Simulation summary

1. YBaB12 in No. 123, neutral yttrium self-interstitial, 28-atom cell: DFT-LDA density of states within about 0.4 eV of the Fermi level 0.156 states/eV per atom
2. AgCaF4 in No. 140, substitutional chlorine impurity at the fluorine site, 1 in 16: DFT (PBEsol) (remark: doubtful: it relaxed to a cell whose proportions differ from the given one's by over 8%) substitution energy 2.06 eV
3. WSSe in No. 62, ultrathin sheet, 2 layers: HSE06+D3(BJ) calculated band gap 1.91 eV [experiment: WSSe (P3m1): optical gap = 1.9 eV (film, 1 layer, 0 K, photoluminescence)]
4. CuTiZr in No. 107: HSE06 hybrid DFT (remark: doubtful: it includes the strain energy of another functional's geometry) energy of formation -0.09 eV per atom